With PBE, we obtain for MoZn<sub>3</sub> (Pm-3m, no. 221) (lattice parameters set to TiZn<sub>3</sub> values) an incompressibility of 110 GPa.
Experiment gives In2O3 (R-3c) a volume of 12.61 Å³/atom (diffraction). Calculations on In2O3 (Pnma) with PBE yield a cell volume per atom of 12.8 Å³/atom.